Computed values

With GGA-PBEsol, we obtain for cubic Ni2PdSn in Fm-3m, No. 225 a density of electronic states g(E) within roughly 0.2 eV on either side of the Fermi level of 0.592 states/eV per atom and a Fermi-surface average of vF of 5.660 10⁵ m/s.

Calculations on cubic K2TaNbO6 in Fm-3m, No. 225 with DFT-LDA (remark: doubtful: it includes the strain energy of another functional's geometry) yield a ΔEf of -2.98 eV atom⁻¹.

With r²SCAN, we obtain for L12 PtAu3 (uniaxial ε_[111] = +1%, ε⊥ = 0) (remark: doubtful) an E(ε) − E(0) of 1.151 meV per atom.

With BLYP, we obtain for RbMg2AsSe in I-4m2 (remark: doubtful) a directional harmonic mean hole mass ⟨1/mh*⟩⁻¹ of 1.002 m₀.

Calculations on tetragonal SrBaTi2O6 in P4/mmm, No. 123 ((001) in-plane biaxial strain of +1%) with r²SCAN+D3(BJ) yield an effective mass of electrons of 0.63 m₀.

With GGA-PBE, we obtain for ZrSiS in P4/nmm (-1.2% biaxial strain in the (001) plane) (remark: without LO-TO splitting) a maximum zone-center phonon frequency (no LO-TO splitting) of 361 cm^-1. Experimentally, unstrained ZrSiS (tetragonal PbFCl-type, P4/nmm) has a highest zone-centre phonon of 347 cm⁻¹ (single crystal, 300 K, Raman spectroscopy).

With EAM (force field), we obtain for FePtPd in Imm2 (remark: without LO-TO splitting) a maximum zone-center phonon frequency (no LO-TO splitting) of 220 cm^-1.

With r²SCAN, we obtain for rhombohedral ordered Sc0.8Al0.2N in R-3m, No. 166 (remark: doubtful: it includes the strain energy of another functional's geometry) a ΔEf of -2.02 eV atom⁻¹.

Calculations on Y2InAl2N5 in R3m with MACE-MPA-0+D3(BJ) (machine-learned potential) yield a frequency of the lowest Γ-point optical mode (negative values denote imaginary frequencies) of 68.87 cm^-1.

Calculations on trigonal ordered Ge0.5Si0.5O2 in P321, No. 150 ((0001) in-plane biaxial strain of -0.8%) with HSE06@PBE yield a calculated lowest direct band-gap energy E_dir of 5.955 eV.

Calculations on a 2D sheet of CrMoO6 with HSEsol yield a calculated lowest direct band-gap energy E_dir of 2.807 eV.

With GGA-PBEsol, we obtain for cubic Sr2HfTiO6 in Fm-3m, No. 225 (ε_biax = +2.4% in the (001) plane, all other strains zero) an effective mass of electrons of 0.65 m₀.

With PBE+D3(BJ), we obtain for CdI2-type tin diselenide (remark: without LO-TO splitting) a maximum zone-center phonon frequency (no LO-TO splitting) of 240 cm^-1.

Calculations on Ba2CoSi2O7 in P-421m (spins ferromagnetic) with r²SCAN yield a magnetic moment per atom of 0.25 Bohr magnetons per atom.

Calculations on trigonal InVNAs in P3m1, No. 156 with GGA-PBE yield a magnetic moment per atom of 0.27 Bohr magnetons per atom.

Calculations on L10 NiFe with r²SCAN yield a magnetic moment per atom of 1.76 Bohr magnetons per atom. Measurements on Fe0.5Ni0.5 (alloy, Fm-3m) find a saturation moment per atom of 1.56 μB (single crystal, 300 K, disordered, volume magnetization).

Calculations on monoclinic PtNiGe2 in P21/c, No. 14 with r²SCAN yield a density of electronic states g(E) within roughly 0.4 eV on either side of the Fermi level of 0.282 states/eV per atom.

Calculations on MgCdCu4Si2Se8 in Pm with HSE yield a calculated lowest direct band-gap energy E_dir of 1.837 eV.

With GGA-PBE, we obtain for VAu4 in I4/m (-1.2% biaxial strain in the (110) plane) a density of electronic states g(E) within roughly 0.2 eV on either side of the Fermi level of 0.890 states/eV per atom, a spin polarization near the Fermi level of 66.93 %, a highest spin magnetic moment among all atomic sites of 1.848 μB, an E(ε) − E(0) of 2.593 meV per atom and a ⟨σ∥⟩ (tension positive) of -1.877 GPa. As measured, unstrained VAu4 (I4/m) has an ordered moment of 1 μB (for V, pulsed-field magnetization).

With GGA-PBE, we obtain for orthorhombic CoFe in Cmmm, No. 65 (uniaxial [001] strain of +0.5%) a density of electronic states g(E) within roughly 0.2 eV on either side of the Fermi level of 0.861 states/eV per atom, a Fermi-surface average of vF of 3.599 10⁵ m/s, a spin polarization near the Fermi level of -61.21 % and a highest spin magnetic moment among all atomic sites of 2.531 μB. In the lab, unstrained CoFe (Pm-3m) shows an ordered moment of 2.9 μB (for Fe, ordered alloy, neutron diffraction and magnetometer).

Calculations on monoclinic HfZr4Ti3Si8 in Pm, No. 6 ((001) in-plane biaxial strain of +0.75%) with GGA-PBE yield a lattice parameter a of 6.883 angstrom, a length of lattice vector b of 3.769 angstrom, a length of lattice vector c of 10.38 angstrom, a density of 5.621 g/cm³, an average distance from each atom to its closest neighbor of 2.567 angstrom and a min. Ti–1NN distance of 2.596 angstrom.

With DFT-LDA, we obtain for monoclinic Cd6Se5Te in Cm, No. 8 ((100) in-plane biaxial strain of +0.8%) an E(ε) − E(0) of 0.699 meV per atom and a ⟨σ∥⟩ (tension positive) of 0.585 GPa.

With MACE-MPA-0 (machine-learned potential), we obtain for monoclinic PdNi3Ge2Si2 in Pm, No. 6 a frequency of the lowest Γ-point optical mode (negative values denote imaginary frequencies) of 103.5 cm^-1.

Calculations on anatase titanium dioxide in I41/amd, No. 141 ((001) in-plane biaxial strain of +3%) with CHGNet 0.3.0+D3(BJ) (machine-learned potential) yield a V/N of 11.7 A^3/atom. Experiment gives unstrained TiO2 (I41/amd) a volume of 11.37 Å³/atom (298 K, diffraction).